Task: estimate the B3LYP result for barite-type PbSO$_4$.
Answer: formation energy -1.48 eV per atom
When it is measured, the formation enthalpy is -218.5 kcal/mol (291 K).

Task: estimate the vdW-DF-cx result for hcp Zn.
Answer: longitudinal velocity of sound 4.27 km s⁻¹, transverse elastic wave velocity 2.43 km s⁻¹ and Debye temp. 319 K
Measurements on it find a longitudinal speed of sound of 4.07 km/s, a transverse speed of sound of 2450 m/s, or 2.45 km/s and a Debye temperature of 234 K (3-layer polytype, calorimetric, Debye curve fitted where Cm = half of 3R).

Q: What does r2SCANh give for PbCl2-type BaBr$_2$?
A: The calculated minimum direct band gap is 5.46 eV.

Q: What does DFT-LDA give for tetragonal BiOBr [P4/nmm]?
A: The frequency of the highest optical mode at Γ with LO–TO splitting is 517 cm^-1.

Q: What does r2SCAN+rVV10 give for B2 YRh [Pm-3m]?
A: The atomic volume is 19.7 A^3/atom.
When it is measured, the volume is 19.77 Å³/atom (diffraction).

Q: What does LAK give for KBiSe$_2$ [R$\bar{3}$m, rhombohedral]?
A: The atomic volume is 31.5 A^3/atom.
When it is measured, the volume is 30.22 Å³/atom (298 K, diffraction).

Task: estimate the DFT (PBE) result for austenitic Ni$_2$MnGa.
Answer: atomic volume 12.2 A^3/atom

Q: What does r2SCAN+rVV10 give for Heusler Ni$_2$MnIn?
A: The cohesive energy is 4.20 eV per atom.

Q: What does r2SCAN0 give for sulvanite Cu$_3$NbS$_4$ (on the r2SCAN structure)?
A: The calculated band-gap energy is 3.47 eV.

Q: What does r2SCAN with independent particles and G0W0's gap, at long wavelengths give for aragonite (CaCO$_3$) (on the r2SCAN structure)?
A: The refraction index is 1.60 and the double refraction is 0.151.
In the lab, it shows a refractive index of 1.633 (aragonite, single crystal, at 589 nm, mean of the principal indices) and a size of the birefringence of 0.155 (aragonite, at 589 nm, gamma minus alpha).

Task: estimate the BLYP result for CsTmCdTe$_3$ [Cmcm, orthorhombic].
Answer: formation energy -1.13 eV per atom

Q: What does HSE06 hybrid DFT give for TlGaTe$_2$ [I4/mcm, tetragonal]?
A: The calculated minimum direct band gap is 1.01 eV.

Q: What does LAK give for Ba$_2$Cu$_3$O$_4$Cl$_2$ [I4/mmm, tetragonal]?
A: The net spin moment is 0.09 μ_B/atom.

Task: estimate the BEEF-vdW result for xenotime YPO$_4$.
Answer: formation energy -3.04 eV per atom

Task: estimate the vdW-DF2 result for LuCoC$_2$ [Amm2, orthorhombic].
Answer: longitudinal velocity of sound 5.42 km s⁻¹, transverse elastic wave velocity 3.04 km s⁻¹ and Debye temp. 432 K
Measurements on LuCoC2 (Amm2) find a Debye temperature of 444 K (orthorhombic CeNiC2-type, calorimetric, low temperature specific heat).

Task: estimate the optB86b-vdW result for Cr$_3$C$_2$ [Pnma, orthorhombic].
Answer: formation energy -0.19 eV per atom
As measured, Cr3C2 (Pnma) has a formation enthalpy of -87.8 kJ/mol (orthorhombic, 298 K).

Task: estimate the DFT (PBE) result for B2 CoAl.
Answer: B$_0$ 181 GPa
Experiment gives it a bulk modulus of 162 GPa (CsCl type).

Task: estimate the revPBE result for monoclinic CuO (remark: the same as without the splitting, since it is a metal in revPBE).
Answer: frequency of the highest optical mode at Γ with LO–TO splitting 505 cm^-1

Task: estimate the r2SCANh result for gamma-TiAl [P4/mmm, tetragonal].
Answer: unit-cell parameter a 2.813 angstrom and c-axis length 4.105 angstrom
Measurements on TiAl (tetragonal P4/mmm) find a = 2.826, c = 4.074 Å (phase in multiphase Dy-doped Ti-Al alloy, XRD Rietveld refinement).

Q: What does r2SCAN meta-GGA give for rock-salt AgF [Fm-3m]?
A: The unit-cell parameter a is 4.923 angstrom.
As measured, it has a = 4.936 Å (rock salt, 300 K, powder X-ray diffraction).

Task: estimate the HSEsol result for rock-salt CrN.
Answer: stiffness matrix element C33 681 GPa, stiffness matrix element C44 179 GPa and stiffness matrix element C66 179 GPa

Q: What does HSEsol give for KAg$_2$PS$_4$ [I$\bar{4}$2m, tetragonal]?
A: The calculated minimum direct band gap is 2.79 eV.

Q: What does PBE0 give for Cs$_4$Ge(P$_2$Se$_6$)$_2$ [Pca2$_1$, orthorhombic] (remark: it relaxed far from the starting structure)?
A: The atomic volume is 35.9 A^3/atom.
When it is measured, the volume is 32.01 Å³/atom (293 K, diffraction).

Task: estimate the r2SCAN+D4 result for AlB2-type ThSi$_2$.
Answer: unit-cell parameter a 4.098 angstrom and c-axis length 4.169 angstrom
In experiments on it, a = 4.136, c = 4.126 Å (AlB2 type, high-temperature phase).

Task: estimate the BEEF-vdW result for bixbyite Gd$_2$O$_3$.
Answer: atomic volume 16.3 A^3/atom
When it is measured, the volume is 15.70 Å³/atom (diffraction).

Task: estimate the r2SCAN meta-GGA result for rock-salt SrO [Fm$\bar{3}$m, cubic].
Answer: formation energy -2.98 eV per atom
As measured, it has a formation enthalpy of -141.1 kcal/mol, or -3.059 eV/atom (NaCl type).

Task: estimate the vdW-DF-cx result for monoclinic Cu$_6$Sn$_5$.
Answer: B$_0$ 92 GPa
Experimentally, it has a bulk modulus of 84.4 GPa (ultrasonic pulse-echo).

Task: estimate the DFT (PBE) result for Na$_2$SO$_3$ [P$\bar{3}$, trigonal].
Answer: formation energy -1.66 eV per atom
As measured, it has a formation enthalpy of -1100.8 kJ/mol (298 K).

Q: What does r2SCANh give for Ni$_2$ZrAl [Fm$\bar{3}$m, cubic]?
A: The spin magnetic moment μ$_S$ on the nickel atom is 0.39 μ_B.

Q: What does optB88-vdW give for Heusler Co$_2$FeGe?
A: The formation energy is -0.11 eV per atom.
In the lab, it shows a formation enthalpy of -46 kJ/mol (give or take 0.022, at 298 K, by direct synthesis calorimetry).

Task: estimate the DFT (PBE) result for corundum-type Ti2O3 [R-3c].
Answer: spin magnetic moment μ$_S$ on the titanium atom 0.00 μ_B

Q: What does r2SCANh give for Tl3AsSe3 [R3m] (on the r2SCAN+rVV10 structure)?
A: The calculated band-gap energy is 1.19 eV.
When it is measured, the band gap is 1.3 eV.